{"formula": "CaLuCuS₃", "sg": "Cmcm, #63", "xc": "MACE-MPA-0 (machine-learned potential)", "remark": "without LO-TO splitting", "highest-frequency Γ mode without LO–TO splitting [cm⁻¹]": 298}
{"formula": "Ba₂IrPtIn₄", "sg": "Amm2, #38", "xc": "r²SCAN", "heat of formation [eV atom⁻¹]": -0.65}
{"formula": "Ag₂SnSTe₂", "sg": "P3m1, #156", "xc": "PBEsol", "compression modulus [GPa]": 70}
{"formula": "Ta₂Ir₂Al", "sg": "P4/mbm, #127", "xc": "r²SCAN", "D(E) averaged from about 0.2 eV below to about 0.2 eV above EF [states/eV per atom]": 0.469}
{"formula": "Au2PSe", "sg": "R-3m", "xc": "RPA@r2SCAN", "heat of formation [eV atom⁻¹]": 0.24}
{"formula": "cassiterite (stannic oxide)", "xc": "rigid-ion Morse (force field)", "elastic stiffness coefficient c44 [GPa]": 125.5, "Hill-averaged Poisson ratio": 0.269, "longitudinal acoustic velocity (polycrystalline average) [km/s]": 7.277, "shear sound speed (polycrystalline) [km/s]": 4.091, "θD from the mean sound velocity [K]": 592.5, "experiment": "C44 = 103.1 GPa (cassiterite (rutile structure), 298 K), Poisson's ratio = 0.29 (single crystal, Voigt-Reuss-Hill average of ultrasonic elastic constants), longitudinal speed of sound = 6.95 km/s (cassiterite, mean value for mineral), transverse speed of sound = 3.75 km/s (polycrystal, ultrasonic), Debye temperature = 554.8 K (rutile, 298 K, from elastic constants, Hill average of measured single-crystal constants)"}
{"formula": "GaAl₆Sb₄As₃", "sg": "R3m, #160", "xc": "evGW0@r2SCAN", "calculated direct gap Eg,dir [eV]": 1.317}
{"formula": "Pb4SbAsBr2", "sg": "I-4m2", "case": "+1.5% biaxial strain in the (001) plane", "xc": "MS0", "V/N [Å3/atom]": 33.1}
{"formula": "Ag4Cd2SiGeS8", "sg": "Pm", "case": "+2% biaxial strain in the (001) plane", "xc": "HSE06", "calculated direct gap Eg,dir [eV]": 1.995, "strain energy per atom [meV/atom]": 4.563, "direction-averaged in-plane stress σip (positive for tension) [GPa]": 1.613}
{"formula": "Ca₂CdCuO₄", "sg": "Cmmm, #65", "xc": "TPSS", "remark": "doubtful: it includes the strain energy of another functional's geometry", "heat of formation [eV atom⁻¹]": -1.77}
{"formula": "C₁₂H₁₄Cl₄N₄O₂Pt", "sg": "P-1, #2", "xc": "r2SCAN+D3(BJ)", "longest N–neighbour distance in the first coordination sphere [angstrom]": 1.029}
{"formula": "Li₂GeI₄", "sg": "I4/mmm, #139", "xc": "SCAN", "me* [m_0]": 0.13}
{"formula": "Mo₂Ru₇Co₃", "sg": "Pm, #6", "case": "applied [100]–[010] shear of +6.75%", "xc": "HSE06", "calculated energy band gap [eV]": 0.00}
{"formula": "SrHOCl", "sg": "P6₃mc, #186", "case": "+0.75% biaxial strain parallel to (11-20)", "xc": "PBEsol+D3", "calculated energy band gap [eV]": 4.84}
{"formula": "Li₂VF₆", "sg": "P-31m, #162", "xc": "BLYP", "V/N [Å3/atom]": 10.8}
{"formula": "NiCuAl₄", "sg": "P3m1, #156", "xc": "PET-OMat-S (machine-learned potential)", "elastic stiffness coefficient c44 [GPa]": 43.80, "Hill-averaged Poisson ratio": 0.332, "longitudinal acoustic velocity (polycrystalline average) [km/s]": 5.952, "shear sound speed (polycrystalline) [km/s]": 2.986, "θD from the mean sound velocity [K]": 412.1}
{"formula": "rocksalt yttrium monosulphide", "sg": "Fm-3m, #225", "xc": "PET-MAD-S 1.6 (machine-learned potential)", "remark": "without LO-TO splitting", "highest-frequency Γ mode without LO–TO splitting [cm⁻¹]": 284}
{"formula": "SrSbAsO6", "sg": "P-31m", "xc": "PBEsol", "remark": "doubtful: two programs disagree under PBEsol", "directionally averaged hole effective mass (harmonic mean) [m_0]": 3.990}
{"formula": "SrCaV2O7", "sg": "C2", "case": "on the lattice of CaCdV2O7", "xc": "r2SCANh", "calculated energy band gap [eV]": 4.70}
{"formula": "K2NiF4-type dicalcium germanate", "sg": "I4/mmm, #139", "xc": "HSE06", "calculated direct gap Eg,dir [eV]": 5.633, "directionally averaged hole effective mass (harmonic mean) [m_0]": 1.242}
{"formula": "MnGa2", "sg": "P4/mmm", "xc": "optB88-vdW", "heat of formation [eV atom⁻¹]": -0.12}
{"formula": "NiAs-type magnesium telluride", "sg": "P6₃/mmc, #194", "case": "+2% uniaxial strain parallel to [11-20]", "xc": "HSE06", "me* [m_0]": 0.27}
{"formula": "HfTi₅Ge₄", "sg": "P4/m, #83", "xc": "r²SCAN", "D(E) averaged from about 0.2 eV below to about 0.2 eV above EF [states/eV per atom]": 0.750}
{"formula": "Co₄Ta₂Si₃Ge", "sg": "Amm2, #38", "case": "at the lattice parameters of Co₄V₂Si₃Ge", "xc": "LDA", "D(E) averaged from about 0.2 eV below to about 0.2 eV above EF [states/eV per atom]": 0.564}